DFT results

## ordered Sc₂IrIn₀.₅Al₀.₅ (Pmmm, orthorhombic)
PET-OMat-S (machine-learned potential) results
shear modulus (Hill average): 41.99 GPa
Young's modulus (Hill average): 110.4 GPa

## In₃Pd (P6₃/mmc, hexagonal)
DFT (PBE) results
remark: doubtful: it includes the strain energy of another functional's geometry
energy of formation: -0.1 eV/atom

## bcc Fe, biaxial ε_∥ = -3%, (001) plane
DFT (PBE) results
density of states within about 0.2 eV of the Fermi level: 0.977 states/eV per atom
mean Fermi velocity: 3.951 10⁵ m/s
spin polarisation near the Fermi level: 43.66 %
largest spin moment on one atom: 2.140 μB
energy relative to the unstrained cell: 19.74 meV/atom
mean in-plane stress, positive in tension: -8.473 GPa
observed: unstrained Fe (Im-3m): ordered moment 2.18 μB (for Fe, spin moment, 3d plus 4s, neutron diffraction)

## CaCu5-type Co₅Y
DFT (PBEsol) results
density: 8.099 g/cm³
mean distance to the nearest neighbour: 2.460 Å
lattice constant a: 4.829 Å
lattice constant c: 3.894 Å
mean distance from the Y site to its 18 nearest neighbours: 2.997 Å
observed: density 7.6 g/cm³ (X-ray density), a = 4.935, c = 3.964 Å (CaCu5 type)

## zinc-blende Si₀.₅Ge₀.₅ (F4̄3m, cubic)
DFT (PBEsol) results
volume: 21 Å³/atom

## AgCuIn₂Ni₂ (Amm2, orthorhombic)
DFT (PBEsol) results
density of states within about 0.2 eV of the Fermi level: 0.466 states/eV per atom

## Co3Ni4Ge4 (P3m1)
DFT (PBEsol) results
lattice constant a: 3.921 Å
lattice constant c: 9.815 Å
density: 8.922 g/cm³
mean distance to the nearest neighbour: 2.338 Å

## As₂CaGeZn (P6̄m2, hexagonal)
r2SCAN+rVV10 results
lattice constant a: 4.031 Å
lattice constant c: 17.68 Å
density: 4.377 g/cm³
mean distance to the nearest neighbour: 2.603 Å

## Fe3CoPdNi (Amm2), +0.75% uniaxial strain along [001]
DFT (PBEsol) results
longest distance from Pd to its first shell of neighbours: 2.600 Å
mean transverse strain: -0.297 %

## Heusler Co₂FeIn (Fm3̄m, cubic), biaxial ε_∥ = -1.5%, (001) plane
DFT (PBE) results
mean Fermi velocity: 5.091 10⁵ m/s
largest spin moment on one atom: 2.810 μB
energy relative to the unstrained cell: 3.056 meV/atom
mean in-plane stress, positive in tension: -2.319 GPa

## CN₂Zr₃ (C2/m, monoclinic), C2/m chemical order, 44% hetero-pairs
WC results
density of states within about 0.4 eV of the Fermi level: 0.286 states/eV per atom

## CoCuSn₂ (Pnnm, orthorhombic)
WC results
density of states within about 0.2 eV of the Fermi level: 0.587 states/eV per atom

## LiPtCd2 (Fm-3m)
PET-OMAD-S (machine-learned potential) results
remark: without LO-TO splitting
top optical phonon: 314 cm-1

## Cs₂HgS₂ (Pbam, orthorhombic), biaxial ε_∥ = +2.4%, (010) plane
DFT (PBEsol) results
computed smallest direct gap: 2.303 eV

## Zn2SnGeO6 (R3), +1.6% biaxial strain in the (0001) plane, other dimensions held
HSE06@PBE results
computed smallest direct gap: 2.946 eV

## TaNbV2O10 (Amm2), +1% biaxial strain in the (001) plane
DFT (PBE) results
energy relative to the unstrained cell: 1.346 meV/atom
mean in-plane stress, positive in tension: 1.691 GPa

## AlN (P6̄m2, hexagonal)
rev-vdW-DF2 results
volume: 12 Å³/atom
observed: AlN (P63mc): volume 10.43 Å³/atom (diffraction)

## Ni (Fm-3m), +0.75% biaxial strain in the (111) plane
DFT (PBEsol) results
volume: 10 Å³/atom
observed: unstrained Ni (Fm-3m): volume 10.94 Å³/atom (diffraction)

## TiCrC2 (R-3m), -1.2% uniaxial strain along [0001]
WC results
density of states within about 0.2 eV of the Fermi level: 0.501 states/eV per atom
mean Fermi velocity: 2.855 10⁵ m/s

## Pb₃SSe₂ (I4/mmm, tetragonal)
r2SCAN+rVV10 results
computed smallest direct gap: 0.471 eV

## sillimanite (Al₂O₅Si), biaxial ε_∥ = +0.8%, (100) plane
r2SCAN meta-GGA results
hole mass (harmonic mean over directions): 2.462 m_e
energy relative to the unstrained cell: 1.240 meV/atom
mean in-plane stress, positive in tension: 2.640 GPa

## BFe₃Ga (Pm3̄m, cubic), FM
DFT (PBEsol) results
density of states within about 0.4 eV of the Fermi level: 0.892 states/eV per atom
spin polarisation near the Fermi level: -53.79 %
largest spin moment on one atom: 1.373 μB

## ordered In₀.₁₂₅Ga₀.₈₇₅Se₀.₅S₀.₅ (Cm, monoclinic)
PBE+D3 results
mean electron mass: 0.14 m_e

## tetragonal FeTe (P4/nmm, tetragonal)
rVV10 results
volume: 22 Å³/atom
observed: FeTe (P63/mmc): volume 17.67 Å³/atom (diffraction)

## AgBiP₂Se₆, sheet, biaxially strained in plane by -1.5%
DFT (PBE) results
remark: doubtful
ionization energy: 5.7 eV

## AsEuISr (R3m, rhombohedral), +2.25% shear, axes [11̄00] and [0001]
HSEsol results
net moment: 1.8 μB/atom

## C₂TaV (R3̄m, rhombohedral), (101̄0) in-plane biaxial strain of +3%, no out-of-plane cell relaxation
DFT (PBE) results
mean distance to the nearest neighbour: 2.175 Å
shortest distance from Ta to its first shell of neighbours: 2.222 Å
longest distance from Ta to its first shell of neighbours: 2.248 Å

## Al2AsSb (R3m)
DFT (PBEsol) results
elastic constant C13: 33.31 GPa
elastic constant C33: 120.2 GPa
elastic constant C44: 28.58 GPa

## ZrWO5 (Amm2)
SevenNet-0 (machine-learned potential) results
remark: without LO-TO splitting
top optical phonon: 867 cm-1

## double perovskite Ba2FeMoO6 (Fm-3m)
DFT (PBE) results
lowest optical phonon at the zone centre (negative if imaginary): 114.2 cm⁻¹

## matlockite-type BaFI (P4/nmm), -2.25% uniaxial strain along [110]
PET-MAD-S 1.6 (machine-learned potential) results
remark: doubtful: it relaxed to a cell whose proportions differ from the given one's by over 8%
volume: 29 Å³/atom
observed: unstrained BaFI (P4/nmm): volume 28.74 Å³/atom (diffraction)

## BiCl₄La₃O₄ (I4mm, tetragonal)
r2SCAN meta-GGA results
energy of formation: -3.0 eV/atom